WC predicts that CrFeGa2 (P4/mmm) (+2.4% uniaxial strain along [110]) has a magnetic moment per atom of 0.00 μB per atom.

LDA predicts that MnZnO3 (R32) (+3% biaxial strain in the (0001) plane, other dimensions held) has a magnetic moment per atom of 0.00 μB per atom.

PBEsol gives B2 HfCo (Pm-3m) (remark: not the ground state; doubtful) a magnetic moment per atom of 0.33 μB per atom.

PBE+U gives Zn3Fe4O6F6 (I-42m) a magnetic moment per atom of 0.00 μB per atom.

LDA predicts that CoCu (P-6m2) has a magnetic moment per atom of 0.74 μB per atom.

PW91 gives Fe2Co7Ni (P3m1) a magnetic moment per atom of 1.67 μB per atom.

PBE+SOC predicts that PtMnSb (I-4m2) (remark: not the ground state) has a magnetic moment per atom of 0.00 μB per atom. Experimentally, PtMnSb (F-43m) has a saturation moment per atom of 1.38 μB.

PBE gives TaCoGe (P4/nmm) (on the lattice of TaPdGe) a magnetic moment per atom of 0.27 μB per atom.